First-principles data

| Formula | Symmetry | Case | Method | V/N [A^3/atom] | experiment |
|---|---|---|---|---|---|
| Zr₂Ti₄NbN₇ | #166 | at a pressure of 3 GPa | rSCAN | 10 | - |
| gamma′-WCo₃ | - | - | PBE | 12 | WCo3 (P63/mmc): volume 11.69 Å³/atom (diffraction) |
| Cd₃SeTe₂ | #156 | - | PET-MAD-S 1.6 (machine-learned potential) | 33 | - |
| Al₃NP₂ | #156 | (0001) in-plane biaxial strain of -1.5% | PBE | 17 | - |